Computed values

At the GGA-PBEsol level, V3GaO8 (Cm) (uniaxial strain ε = -3.6% along [010]) shows a lowest Γ-point phonon frequency excluding acoustic modes (imaginary reported as negative) of 123.6 cm^-1.

At the HSE level, ordered In0.625Al0.375As (Cm) shows an a-axis length of 27.55 Å, a lattice parameter b of 4.200 Å, a lattice constant c of 7.281 Å, a ρ of 4.964 g/cm³, a mean NN distance of 2.527 Å and a lattice parameter β (conventional cell) of 95.11 °.

According to GFN1-xTB (tight binding), In2GaAlP4 (P3m1) has a lowest Γ-point phonon frequency excluding acoustic modes (imaginary reported as negative) of 40.87 cm^-1.

At the optPBE-vdW level, chalcopyrite zinc tin arsenide (I-42d) (+1% isotropic strain within the (001) plane) (remark: without LO-TO splitting) shows a maximum zone-center phonon frequency (no LO-TO splitting) of 216 cm^-1.

At the PET-OMAD-S+D3(BJ) (machine-learned potential) level, tetragonal CHN (I4mm) shows a volume of 12.2 Å³ per atom.

At the GGA-PBEsol level, TiIrBi (F-43m) (remark: without LO-TO splitting) shows a maximum zone-center phonon frequency (no LO-TO splitting) of 202 cm^-1.

According to HSE, Al3B2P3As2 (R3m) (+0.75% biaxial strain in the (0001) plane) has a lowest Γ-point phonon frequency excluding acoustic modes (imaginary reported as negative) of 70.33 cm^-1.

According to GGA-PBEsol, BaNiGe (P4/nmm) (at the lattice parameters of CaNiGe) has an electronic density of states near the Fermi level (within about 0.2 eV) of 0.820 states/eV per atom, a Drude plasma energy ħω_p averaged over directions of 4.111 eV, an intraband plasma frequency ωp (E ∥ ab) of 4.677 eV, a ρ × λ (directional average) of 11.16 10⁻¹⁶ Ω m², a basal-plane ρλ of 8.771 10⁻¹⁶ Ω m² and a product of resistivity and electron mean free path along the c direction of 24.46 10⁻¹⁶ Ω m².

At the HSEsol level, manganese thiochromite (P-1) (remark: doubtful) shows an effective mass of electrons of 0.78 mₑ.

According to GGA-PBEsol, Cs3TlF4 (R3m) (+1% isotropic strain within the (0001) plane) has a volume of 25.9 Å³ per atom.

According to r²SCAN, TiVO4 (Pnc2) has a ΔHf of -2.94 eV per atom.

At the GGA-PBEsol level, DyRuAsO (P4/nmm) shows a ρ of 9.236 g/cm³, a mean NN distance of 2.328 Å, an a-axis length of 3.990 Å, a lattice constant c of 8.005 Å and a mean Dy-site bond distance (CN = 4) of 2.248 Å. When it is measured, a = 4.017, c = 8.033 Å (295 K, diffraction).

At the HSE level, Ti2LiSb3 (P-4m2) (at the lattice parameters of Ti2ZnSb3) shows a theoretical band gap of 0.00 eV.

According to r²SCAN, indium bismuthide (P4/nmm) (+0.8% isotropic strain within the (001) plane) (remark: doubtful: it relaxed to a cell whose proportions differ from the given one's by over 8%; without LO-TO splitting) has a maximum zone-center phonon frequency (no LO-TO splitting) of 134 cm^-1.

According to GGA-PBEsol, SrCdAl4 (Cmmm) has an a-axis length of 4.682 Å, a lattice parameter b of 7.983 Å, a lattice constant c of 7.013 Å, a ρ of 3.902 g/cm³, a mean NN distance of 2.845 Å and a mean nearest-neighbour (NN) distance of cadmium for a coordination number of 12 of 3.054 Å.

According to PET-OMAD-S (machine-learned potential), Mg2BeP2 (P3m1) has a bulk modulus of 60 GPa.

According to MACE-MPA-0 (machine-learned potential), MgNiO2 (I4_1/amd) (-1% isotropic strain within the (001) plane) (remark: not the ground state) has a lowest Γ-point phonon frequency excluding acoustic modes (imaginary reported as negative) of 173.1 cm^-1.

At the GGA-PBEsol level, ordered Pd2Ge0.5Si0.5 (P4mm) shows a ρ(300 K) of 25.2 micro-ohm cm.

At the HSE12s level, orthorhombic copper germanium selenide (Imm2) ((010) biaxial strain, ε∥ = +1%, ε⊥ = 0) shows a strain energy of 1.917 meV/atom and a mean in-plane stress (negative in compression) of 1.372 GPa.

At the GGA-PBEsol level, CuSn (P2/m) shows a volume of 18.8 Å³ per atom. In experiments on CuSn (P63/mmc), the volume is 19.33 Å³/atom (diffraction).

At the GGA-PBEsol level, rock-salt PbSe (Fm-3m) (+1.8% shear strain between [001] and [110]) shows a lowest Γ-point phonon frequency excluding acoustic modes (imaginary reported as negative) of 50.66 cm^-1.

According to GGA-PBEsol, Hf3Cu (P4/mmm) has an elastic tensor component C13 of 102.3 GPa, an elastic tensor component C33 of 167.6 GPa, an elastic tensor component C44 of 66.07 GPa, a Drude plasma energy ħω_p averaged over directions of 3.512 eV, an intraband plasma frequency ωp (E ∥ ab) of 3.726 eV and a c-axis Drude plasma frequency of 3.038 eV.

At the MACE-MPA-0 (machine-learned potential) level, ZrCo2Sb2 (I4/mmm) (remark: doubtful: it relaxed to a cell whose proportions differ from the given one's by over 8%) shows an elastic tensor component C44 of 35.70 GPa, a ν_VRH of 0.378, a polycrystalline P-wave velocity of 4.635 km/s, an isotropic aggregate VS of 2.052 km/s and a θD^el of 264.6 K.

At the GGA-PBEsol level, chalcopyrite-type CuPN2 (-0.8% isotropic strain within the (110) plane) (remark: without LO-TO splitting) shows a maximum zone-center phonon frequency (no LO-TO splitting) of 988 cm^-1.